formula  space group  method  remark  result  experimental value
Co₃TlAl₂  P4/mmm, No. 123  DFT-HSE06  -  volume 12.6 Å³/atom  -
CdLaYAl  F-43m, No. 216  DFT-HSE06  -  elastic constant C44 51.99 GPa; Poisson's ratio (Hill average) 0.247; longitudinal speed of sound in a polycrystal 4.272 km/s; transverse speed of sound in a polycrystal 2.477 km/s; elastic Debye temperature 272.4 K  -
cadmium(II) oxide  Pm-3n, No. 223  r2SCANh  -  volume 20.1 Å³/atom  CdO (Fm-3m): volume 12.95 Å³/atom (diffraction)
La₂Ni₃Ge  R-3m, No. 166  PET-OMat-S (machine-learned potential)  without LO-TO splitting  highest zone-center phonon 198 cm-1  -
L12 ZrPt₃  -  PET-OMat-S (machine-learned potential)  -  volume 16.5 Å³/atom  volume 15.88 Å³/atom (diffraction)
IrCu₅  R32, No. 155  DFT-PBEsol  -  density of states within about 0.2 eV of the Fermi level 0.483 states/eV per atom; shear modulus (Hill average) 61.23 GPa; Young's modulus (Hill average) 166.4 GPa; elastic constant C11 293.5 GPa; elastic constant C12 174.7 GPa; elastic constant C13 127.1 GPa  -
Cu₂CdSnSTe₃  Cm, No. 8  DFT-PBEsol  -  bulk modulus 56 GPa  -
Co  R-3m  DFT-r2SCAN  without LO-TO splitting  highest zone-center phonon 269 cm-1  -
Cd₂Sn₂As₂BiSb  C2, No. 5  DFT-r2SCAN  -  shortest distance from Bi to its first shell of neighbours 2.883 Å; longest distance from Bi to its first shell of neighbours 2.892 Å  -
Au₂B  P6₃/mmc, No. 194  PET-OMat-S (machine-learned potential)  -  lowest optical phonon at the zone centre (negative if imaginary) 42.28 cm⁻¹  -
MoRhCu₂  P4/mmm, No. 123  HISS  doubtful: it relaxed to a cell whose proportions differ from the given one's by over 8%  volume 13.5 Å³/atom  -
Y2ZnNiB2N2  P-4m2  DFT-r2SCAN  -  formation energy -1.09 eV/atom  -